crystal, space group, system, method, remark, result, expt.
Li4SrBi2, R-3m, "neutral Sr vacancy, 49-atom cell, from the pure elements", r2SCAN+rVV10, -, E_f 3.82 eV, -
rhombohedral AgCu₃Al₃, R3m, "substitutional tin impurity at the aluminum site (next to 3 Ag and 9 Al), doped with 8.33% tin", DFT-r2SCAN, -, density of states within about 0.4 eV of the Fermi energy 0.287 states/eV per atom, -
rutile germania, P4₂/mnm, "substitutional beryllium impurity at the germanium site, substitution level 1/8", r2SCAN+D3(BJ), -, energy of substitution 3.33 eV, -
rhombohedral CsCO₃, R3̄c, -, DFT-r2SCAN, -, heat of formation -1.43 eV per atom, -
tetragonal RuPtGa₂, P4/mmm, "neutral antisite ruthenium on the gallium sublattice, 32-atom simulation cell", DFT-r2SCAN, "doubtful: the average over energy may be far from the value at the Fermi level itself, and can even change the other way", density of states within about 0.4 eV of the Fermi energy 0.403 states/eV per atom, -
(112̄0) rhombohedral AuSn₂Bi surface, R3m, film thickness 4.3 Å, WC, doubtful, density of states within about 0.2 eV of the Fermi energy 0.658 states/eV per atom, -
hexagonal Ni₂Mo₃O₈, P6₃mc, -, DFT (LDA), -, largest atomic spin magnetic moment 1.481 Bohr magnetons, "ordered moment = 1.47 μB (hexagonal, polar honeycomb M2Mo3O8 type, single crystal, for Ni, 2 K, single-crystal neutron diffraction)"
Pb4SnTe5, I4/mmm, -, DFT (LDA), doubtful: it includes the strain energy of another functional's geometry, heat of formation -0.34 eV per atom, -